Benchmark for C9H8N4 (P21)

Volume
- calculated, r2SCAN+rVV10: 9.37 Å³/atom
- expt.: 9.84 Å³/atom (100 K, diffraction)